Calculations on low cristobalite (silicon(IV) oxide) ((110) plane strained biaxially by +1%) with Tersoff (force field) yield a ΔE vs. the undeformed cell of 0.646 meV per atom and a mean biaxial stress (tension positive) of 0.685 GPa. Calculations on BeAu$_{2}$SiSe$_{4}$ in I$\bar{4}$2m with HSE06 yield a formation energy per atom of -0.3 eV atom⁻¹. Calculations on wurtzite boron monophosphide (+1.6% strain applied along the [0001] axis) with LDA yield a ΔE vs. the undeformed cell of 3.814 meV per atom and an axial stress under uniaxial loading (tensile positive) of 7.331 GPa. With rev-vdW-DF2, we obtain for Mo$_{3}$S$_{4}$Se$_{2}$ in P3m1 a D(E) averaged from about 0.2 eV below to about 0.2 eV above E$_{F}$ of 0.420 states/eV per atom. Calculations on YRhF6 in R-3 with r²SCAN (remark: doubtful) yield an electron band mass of 1.82 m₀. Calculations on SnHf2SiO8 in Cmmm with LDA yield a formation energy per atom of -3.2 eV atom⁻¹. With PET-MAD-S 1.6 (machine-learned potential), we obtain for lithium hexafluorotitanate (Li$_{2}$TiF$_{6}$) in P$\bar{3}$1m (remark: without LO-TO splitting) a top zone-centre optical mode of 591 cm-1. Calculations on NiCu$_{3}$Al$_{2}$ in P$\bar{3}$m1 with EAM (force field) yield a bulk modulus B$_{0}$ of 80 GPa. With r²SCAN, we obtain for Hf$_{2}$V$_{3}$Mn in R$\bar{3}$m a crystal density of 10.07 g cm⁻³, a mean nearest-neighbor separation of 2.603 Å, a lattice constant a of 5.238 Å, a c-axis length of 11.75 Å and an average of the 6 shortest interatomic distances from the V site of 2.571 Å. With HSE06, we obtain for HfAu$_{2}$ in P6/mmm a formation energy per atom of -0.4 eV atom⁻¹. Calculations on RbMgSb in P4/nmm with r²SCAN yield a formation energy per atom of -0.7 eV atom⁻¹. Calculations on Cs$_{2}$BeO$_{2}$ in I4/mmm with HSE06 yield a crystal density of 4.120 g cm⁻³, a mean nearest-neighbor separation of 2.055 Å, a lattice constant a of 4.395 Å, a c-axis length of 12.80 Å and an average of the 5 shortest interatomic distances from the Cs site of 3.124 Å. With PBEsol, we obtain for magnesium metaniobate (MgNb$_{2}$O$_{6}$) in C2/m a calculated E$_{g}$ (direct) of 3.945 eV. When MgNb2O6 (Pbcn) is measured, the optical gap is 4.2 eV (single crystal, 15 K, optical absorption edge). With vdW-DF2, we obtain for BaY$_{2}$Ag$_{3}$ in P4/mmm a formation energy per atom of -0.4 eV atom⁻¹. Calculations on AuSi$_{2}$P$_{3}$ in Imm2 with PBEsol yield a bulk modulus B$_{0}$ of 103 GPa. With PET-MAD-S 1.6 (machine-learned potential), we obtain for Ge$_{7}$C in Amm2 ((001) plane strained biaxially by -1.6%) an atomic volume of 19 Å3/atom.